When HfMg2N4Zr (P2/m, No. 10) is calculated with r²SCAN, the density is 6.888 g/cm³, the mean distance to the nearest neighbour is 2.220 Å, the lattice constant a is 5.435 Å, the lattice constant b is 3.192 Å, the lattice constant c is 5.530 Å and the β of the conventional cell is 109.8 °.
When Cu6MoO8 (Pm-3) (-2.4% uniaxial strain along [110]) is calculated with SevenNet-0 (machine-learned potential), the volume is 11.3 Å³ per atom.
When Co2MnNi9 (I4/mmm, No. 139) (I4/mmm atomic arrangement with 56% mixed pairs) is calculated with MACE-MPA-0 (machine-learned potential), the volume is 11.1 Å³ per atom.
When Kr (P63/mmc, No. 194) is calculated with TM (remark: doubtful: it includes the strain energy of another functional's geometry), the energy relative to the fcc structure is 2.26 meV/atom.
We ran rVV10 on triclinic tetrathiafulvalene (C6H4S4) (at 4.5 GPa) (remark: doubtful: the cell isn't fully relaxed) and found that its hole mass (harmonic mean over directions) is 1.600 m_e.
When SrAl2O4 (P21) (-0.5% biaxial strain in the (100) plane) is calculated with r²SCAN, the longest distance from O to its first shell of neighbours is 1.769 Å and the strain normal to the (100) plane is 0.385 %.
We ran HSE06@PBE on vacancy-ordered double perovskite Cl6Cs2Sn (Fm-3m, No. 225) and found that its computed smallest direct gap is 4.028 eV. When Cl6Cs2Sn (Fm-3m) is measured, the optical gap is 4.4 eV (cubic vacancy-ordered perovskite, powder, optical absorption).
When FeIr8 (I4/mmm, No. 139) (+2% biaxial strain parallel to (001)) is calculated with r²SCAN (remark: doubtful), the energy relative to the unstrained cell is 19.18 meV/atom.